Computed values

Formula & Symmetry & System & Functional & Remark & Result & experimental value \\
\hline
layered lithium chromium oxide & - & - & GGA-PBEsol & not the ground state & crystallographic density D$_x$ 4.348 g/cm^3; mean nearest-neighbour distance 2.023 Å; unit-cell parameter a 2.913 Å; lattice constant c 14.18 Å; Cr-site bond length averaged over the 6 nearest neighbours 1.988 Å & a = 2.905, c = 14.44 Å (CsCl2I type) \\
rhombohedral Tl$_4$C$_3$ & R$\bar{3}$m, No. 166 & - & DFT-LDA & - & crystallographic density D$_x$ 11.05 g/cm^3; mean nearest-neighbour distance 2.284 Å; unit-cell parameter a 3.789 Å; lattice constant c 30.96 Å; Tl-site bond length averaged over the 4 nearest neighbours 2.424 Å & - \\
tetragonal CuCo$_7$ & P4/mmm, No. 123 & - & GGA-PBE & - & crystallographic density D$_x$ 8.901 g/cm^3; mean nearest-neighbour distance 2.479 Å; unit-cell parameter a 2.499 Å; lattice constant c 14.22 Å; Cu-site bond length averaged over the 12 nearest neighbours 2.547 Å & - \\
tetragonal Li$_4$PH & I4$_1$/a, No. 88 & - & GGA-PBEsol & - & crystallographic density D$_x$ 1.183 g/cm^3; mean nearest-neighbour distance 1.974 Å; unit-cell parameter a 5.274 Å; lattice constant c 12.06 Å; P-site bond length averaged over the 8 nearest neighbours 2.465 Å & - \\
cubic iron (Fe) & Fm$\bar{3}$m, No. 225 & - & r²SCAN & doubtful & crystallographic density D$_x$ 9.335 g/cm^3; mean nearest-neighbour distance 2.413 Å; unit-cell parameter a 3.412 Å; Fe-site bond length averaged over the 12 nearest neighbours 2.413 Å & a = 3.591 Å (γ, fcc, 295 K); Fe (cubic): density 7.87 g/cm³ \\
RbP2BiSe6 & P21 & - & GGA-PBE & - & crystallographic density D$_x$ 4.515 g/cm^3; mean nearest-neighbour distance 2.404 Å; unit-cell parameter a 7.132 Å; unit-cell edge length b 7.835 Å; lattice constant c 10.95 Å; β (conventional cell) 93.86 deg & - \\
tetragonal Cr$_3$MoO$_{12}$ & P4mm, No. 99 & - & GGA-PBEsol & - & crystallographic density D$_x$ 3.350 g/cm^3; mean nearest-neighbour distance 1.689 Å; unit-cell parameter a 4.943 Å; lattice constant c 9.007 Å; Cr-site bond length averaged over the 5 nearest neighbours 1.740 Å & - \\
AlCl2 & No. 52 & - & GGA-PBEsol & - & crystallographic density D$_x$ 1.948 g/cm^3; mean nearest-neighbour distance 2.275 Å; unit-cell parameter a 7.251 Å; unit-cell edge length b 9.550 Å; lattice constant c 9.641 Å; Al-site bond distance averaged over the first neighbor shell 2.852 Å & - \\
cubic TiMo & Pm$\bar{3}$m, No. 221 & - & GGA-PBEsol & - & crystallographic density D$_x$ 7.820 g/cm^3; mean nearest-neighbour distance 2.707 Å; unit-cell parameter a 3.126 Å; Ti-site bond length averaged over the 8 nearest neighbours 2.707 Å & - \\
zinc-blende indium antimonide & F$\bar{4}$3m, No. 216 & (001) in-plane biaxial strain of +1.5% & r²SCAN & - & crystallographic density D$_x$ 5.495 g/cm^3; mean nearest-neighbour distance 2.853 Å; shortest Sb–neighbor distance in the first coordination shell 2.853 Å; longest center-to-vertex distance in the Sb coordination polyhedron 2.853 Å; lattice strain perpendicular to the (001) planes -1.614 % & unstrained InSb (cubic, F-43m): density 5.78 g/cm³ \\
tetragonal Pb$_2$HfTiO$_6$ & P4mm, No. 99 & - & GGA-PBEsol & - & crystallographic density D$_x$ 9.279 g/cm^3; mean nearest-neighbour distance 2.070 Å; unit-cell parameter a 3.998 Å & - \\
ZrV3C4 & R-3m & - & GGA-PBE & - & crystallographic density D$_x$ 6.094 g/cm^3; mean nearest-neighbour distance 2.131 Å; unit-cell parameter a 3.049 Å; lattice constant c 29.65 Å; V-site bond length averaged over the 6 nearest neighbours 2.111 Å & - \\
rhombohedral double perovskite Ba$_2$BiTaO$_6$ & - & - & GGA-PBEsol & - & crystallographic density D$_x$ 8.134 g/cm^3; mean nearest-neighbour distance 2.164 Å; unit-cell parameter a 6.072 Å; lattice constant c 14.59 Å; shortest interatomic distance involving Bi 2.337 Å & - \\
PdNiCu2Sn4 & P-3m1 & - & GGA-PBEsol & - & crystallographic density D$_x$ 8.738 g/cm^3; mean nearest-neighbour distance 2.587 Å; unit-cell parameter a 4.037 Å; lattice constant c 10.32 Å; Cu-site bond length averaged over the 8 nearest neighbours 2.651 Å & - \\
tetragonal Cu$_2$TlSe$_2$ & I4/mmm, No. 139 & - & r²SCAN & - & crystallographic density D$_x$ 7.645 g/cm^3; mean nearest-neighbour distance 2.645 Å; unit-cell parameter a 3.857 Å; lattice constant c 14.29 Å; Se-site bond length averaged over the 4 nearest neighbours 2.452 Å & a = 3.852 Å (X-ray diffraction) \\
ZnTe & F-43m & - & GGA-PBE & - & crystallographic density D$_x$ 5.423 g/cm^3; mean nearest-neighbour distance 2.677 Å; unit-cell parameter a 6.183 Å; Te-site bond length averaged over the 4 nearest neighbours 2.677 Å & density 5.6 g/cm³, a = 6.102 Å (sphalerite, 298 K) \\
cubic bismuth scandate (BiScO$_3$) & Pm$\bar{3}$m, No. 221 & - & GGA-PBEsol & - & crystallographic density D$_x$ 7.673 g/cm^3; mean nearest-neighbour distance 2.181 Å; unit-cell parameter a 4.028 Å; Sc-site bond length averaged over the 6 nearest neighbours 2.014 Å & - \\
tetragonal Y$_2$Mn$_2$O$_3$S$_3$ & P$\bar{4}$m2, No. 115 & - & GGA-PBEsol & - & crystallographic density D$_x$ 4.603 g/cm^3; mean nearest-neighbour distance 2.173 Å; unit-cell parameter a 3.693 Å; lattice constant c 11.42 Å; Mn-site bond length averaged over the 5 nearest neighbours 2.060 Å & - \\
NiZnTe2 & R3m & - & GGA-PBEsol & - & crystallographic density D$_x$ 6.340 g/cm^3; mean nearest-neighbour distance 2.495 Å; unit-cell parameter a 4.116 Å; lattice constant c 20.31 Å; Ni-site bond length averaged over the 4 nearest neighbours 2.469 Å & - \\
SiC & P3m1 & - & GGA-PBEsol & - & crystallographic density D$_x$ 3.216 g/cm^3; mean nearest-neighbour distance 1.886 Å; unit-cell parameter a 3.080 Å; lattice constant c 12.60 Å; shortest interatomic distance involving Si 1.885 Å & SiC (α, P63mc): density 3.2 g/cm³ (ceramic, sintered) \\
Ca3NAs & Pm-3m & - & GGA-PBEsol & - & crystallographic density D$_x$ 3.323 g/cm^3; mean nearest-neighbour distance 2.550 Å; unit-cell parameter a 4.711 Å; As-site bond length averaged over the 12 nearest neighbours 3.331 Å & - \\
tetragonal CdSnO$_2$ & I4mm, No. 107 & - & PBE+D3(BJ) & - & crystallographic density D$_x$ 5.943 g/cm^3; mean nearest-neighbour distance 2.182 Å; unit-cell parameter a 3.892 Å; lattice constant c 9.707 Å; Cd-site bond length averaged over the 4 nearest neighbours 2.297 Å & - \\
tetragonal Cs$_3$ZnCl$_5$ & I4/mcm, No. 140 & - & GGA-PBEsol & - & crystallographic density D$_x$ 3.561 g/cm^3; mean nearest-neighbour distance 2.783 Å; unit-cell parameter a 9.131 Å; lattice constant c 14.35 Å; Cs-site bond distance averaged over the first neighbor shell 3.583 Å & a = 9.242, c = 14.493 Å (292 K, diffraction) \\
ReZn & Pm-3m & - & GGA-PBEsol & - & crystallographic density D$_x$ 15.35 g/cm^3; mean nearest-neighbour distance 2.605 Å; unit-cell parameter a 3.008 Å; Re-site bond length averaged over the 8 nearest neighbours 2.605 Å & - \\
monoclinic Ni$_3$Ag$_3$Sn$_2$ & Pm, No. 6 & - & GGA-PBEsol & - & crystallographic density D$_x$ 9.938 g/cm^3; mean nearest-neighbour distance 2.588 Å; unit-cell parameter a 5.227 Å; unit-cell edge length b 4.333 Å; lattice constant c 5.446 Å; β (conventional cell) 93.06 deg & - \\
monoclinic InGaAlP$_3$ & Cm, No. 8 & - & GGA-PBE & - & crystallographic density D$_x$ 3.731 g/cm^3; mean nearest-neighbour distance 2.412 Å; unit-cell parameter a 14.85 Å; unit-cell edge length b 3.982 Å; lattice constant c 9.518 Å; β (conventional cell) 105.6 deg & - \\
orthorhombic GeOHCl & Pmm2, No. 25 & - & GGA-PBE & - & crystallographic density D$_x$ 3.229 g/cm^3; mean nearest-neighbour distance 1.757 Å; unit-cell parameter a 3.303 Å; unit-cell edge length b 3.590 Å; lattice constant c 5.425 Å; Ge-site bond length averaged over the 6 nearest neighbours 2.519 Å & - \\
trigonal RbLiSO & P3m1, No. 156 & - & GGA-PBE & - & crystallographic density D$_x$ 2.485 g/cm^3; mean nearest-neighbour distance 2.133 Å; unit-cell parameter a 4.628 Å; lattice constant c 10.12 Å; Rb-site bond distance averaged over the first neighbor shell 3.103 Å & - \\
Cs2PbPBr & Cmmm & - & r²SCAN & - & crystallographic density D$_x$ 4.449 g/cm^3; mean nearest-neighbour distance 3.117 Å; unit-cell parameter a 6.872 Å; unit-cell edge length b 11.72 Å; lattice constant c 5.411 Å; Cs-site bond length averaged over the 8 nearest neighbours 3.802 Å & - \\
hcp niobium & P6$_3$/mmc, No. 194 & - & GGA-PBE & - & crystallographic density D$_x$ 8.294 g/cm^3; mean nearest-neighbour distance 2.866 Å; unit-cell parameter a 2.866 Å; lattice constant c 5.231 Å; Nb-site bond length averaged over the 12 nearest neighbours 2.980 Å & Nb (bc cubic, Im-3m): density 8.57 g/cm³ (293 K) \\
monoclinic ordered Ga$_{0.25}$Al$_{0.75}$P & Cm, No. 8 & - & GGA-PBEsol & - & crystallographic density D$_x$ 2.796 g/cm^3; mean nearest-neighbour distance 2.364 Å; unit-cell parameter a 12.81 Å; unit-cell edge length b 3.864 Å; lattice constant c 6.690 Å; β (conventional cell) 100.0 deg & - \\
Sr3GeSe4 & Pm-3m & - & GGA-PBEsol & - & crystallographic density D$_x$ 4.824 g/cm^3; mean nearest-neighbour distance 3.038 Å; unit-cell parameter a 6.075 Å; Sr-site bond length averaged over the 6 nearest neighbours 3.038 Å & - \\